double perovskite Ba2ScTaO6 (Fm-3m): calculated and measured properties

Lattice constant a
- calculated, HSE06: 8.221 Å
- calculated, PBEsol: 8.199 Å
- calculated, r2SCAN: 8.237 Å
- experiment: 8.231 Å (X-ray powder diffraction)
- experiment: 8.226 Å (powder, synchrotron X-ray diffraction)

Band gap
- calculated, GW (G₀W₀@r²SCAN): 5.21 eV
- calculated, MN15-L: 3.99 eV
- calculated, LAK: 3.76 eV
- calculated, BLYP: 3.11 eV
- calculated, mBJ: 4.30 eV
- calculated, PBE: 3.02 eV
- calculated, PBEsol: 3.08 eV
- calculated, DD-r²SCANH: 5.35 eV
- calculated, GW (G₀W₀@HSE06): 5.26 eV
- calculated, HSE06: 4.68 eV
- calculated, GW (G₀W₀@PBE): 4.77 eV
- calculated, LDA: 3.07 eV
- calculated, DD-r²SCANH with spin-orbit coupling: 5.45 eV
- calculated, PW91: 3.17 eV
- experiment: 4.66 eV (powder, diffuse reflectance)